DFT results

Formula  Symmetry  Case  Functional  Remark  Result  experimental value
rhombohedral SnSi₄Ge₅  R3m  +2% (112̄0) biaxial strain  GGA-PBE  -  lattice constant a 4.092 Å; lattice constant c 50.74 Å; density 4.085 g/cm³; mean distance to the nearest neighbour 2.473 Å; shortest distance from Sn to its first shell of neighbours 2.598 Å; longest distance from Sn to its first shell of neighbours 2.658 Å  -
SrMnPb2  I4/mmm  -  GGA-PBE  not the ground state  lattice constant a 4.654 Å; lattice constant c 22.41 Å; density 7.621 g/cm³; mean distance to the nearest neighbour 3.102 Å  -
ZrSiO4  I41/amd  +0.75% uniaxial strain along [001]  GGA-PBEsol  -  lattice constant a 6.602 Å; lattice constant c 6.031 Å; density 4.631 g/cm³; mean distance to the nearest neighbour 1.717 Å; shortest distance from Zr to its first shell of neighbours 2.123 Å; longest distance from Zr to its first shell of neighbours 2.279 Å  unstrained ZrSiO4 (zircon, I41/amd): a = 6.58, c = 5.93 Å, density 4.56 g/cm³
rhombohedral GeSiC₂  R3m  -  r2SCAN+rVV10  -  lattice constant a 3.150 Å; lattice constant c 20.99 Å; density 3.445 g/cm³; mean distance to the nearest neighbour 1.819 Å  -
ZB InP  -  -  GGA-PBE  -  lattice constant a 5.959 Å; density 4.577 g/cm³; mean distance to the nearest neighbour 2.580 Å; shortest distance from In to its first shell of neighbours 2.580 Å; longest distance from In to its first shell of neighbours 2.580 Å  a = 5.869 Å (cubic), density 4.78 g/cm³ (single crystal, 298 K)
MnFe2Ni3  Pmmm  -1.2% biaxial strain in the (100) plane  GGA-PBEsol  -  lattice constant a 2.470 Å; lattice constant b 3.500 Å; lattice constant c 7.303 Å; density 9.015 g/cm³; mean distance to the nearest neighbour 2.431 Å; shortest distance from Ni to its first shell of neighbours 2.426 Å  -
cubic SrPbCrNbO₆  F4̄3m  -  GGA-PBE  -  lattice constant a 7.965 Å; density 7.042 g/cm³; mean distance to the nearest neighbour 2.153 Å; shortest distance from Pb to its first shell of neighbours 2.816 Å; longest distance from Pb to its first shell of neighbours 2.816 Å  -
Hf5Zr2N7  C2/m  at 3 GPa  GGA-PBE  -  lattice constant a 13.98 Å; lattice constant b 3.200 Å; lattice constant c 7.873 Å; density 11.92 g/cm³; mean distance to the nearest neighbour 2.248 Å; shortest distance from Hf to its first shell of neighbours 2.226 Å  -
orthorhombic Ga₅N₂As₃  Imm2  -  r²SCAN  -  lattice constant a 3.684 Å; lattice constant b 18.79 Å; lattice constant c 5.076 Å; density 5.684 g/cm³; mean distance to the nearest neighbour 2.141 Å; shortest distance from N to its first shell of neighbours 1.978 Å  -
Nb₂SnMoS₈  -  free-standing 2D crystal, uniaxial ε = +1.6% along the shortest lattice translation  GGA-PBE  -  lattice constant a 6.959 Å; lattice constant b 11.60 Å; mean distance to the nearest neighbour 2.465 Å; height between the outermost atoms 3.175 Å; shortest distance from Mo to its first shell of neighbours 2.421 Å; longest distance from Mo to its first shell of neighbours 2.479 Å  -
orthorhombic La₃Ru₈B₆  Fmmm  -  r²SCAN  -  lattice constant a 5.560 Å; lattice constant b 9.784 Å; lattice constant c 17.56 Å; density 8.971 g/cm³; mean distance to the nearest neighbour 2.332 Å; shortest distance from La to its first shell of neighbours 3.054 Å  a = 5.568, b = 9.811, c = 17.518 Å (Ca3Rh8B6-type orthorhombic, powder XRD, on the paper's own axes)
rhombohedral MgZnGe₂O₆  R3  +0.8% axial strain in the [0001] direction  GGA-PBEsol  -  lattice constant a 4.970 Å; lattice constant c 13.95 Å; density 5.527 g/cm³; mean distance to the nearest neighbour 1.911 Å; shortest distance from Zn to its first shell of neighbours 1.992 Å; longest distance from Zn to its first shell of neighbours 1.992 Å  -
Mo3SnS8  Imm2  -  PBE+D3(BJ)  -  lattice constant a 3.227 Å; lattice constant b 23.83 Å; lattice constant c 5.797 Å; density 4.940 g/cm³; mean distance to the nearest neighbour 2.426 Å  -
tetragonal GeSnSTe  P4/mmm  -  r²SCAN  -  lattice constant a 4.145 Å; lattice constant c 6.038 Å; density 5.620 g/cm³; mean distance to the nearest neighbour 2.931 Å; shortest distance from Te to its first shell of neighbours 2.931 Å; longest distance from Te to its first shell of neighbours 3.019 Å  -
orthorhombic W₂TiMoSe₈  Pmm2  -1% (010) biaxial strain  r2SCAN+D3(BJ)  -  lattice constant a 3.296 Å; lattice constant b 12.95 Å; lattice constant c 5.755 Å; density 7.729 g/cm³; mean distance to the nearest neighbour 2.522 Å; shortest distance from W to its first shell of neighbours 2.519 Å  -
Ti3CrN4  C2/m  -  GGA-PBEsol  -  lattice constant a 9.703 Å; lattice constant b 2.964 Å; lattice constant c 5.100 Å; density 5.787 g/cm³; mean distance to the nearest neighbour 2.045 Å; β of the conventional cell 100.1 °  -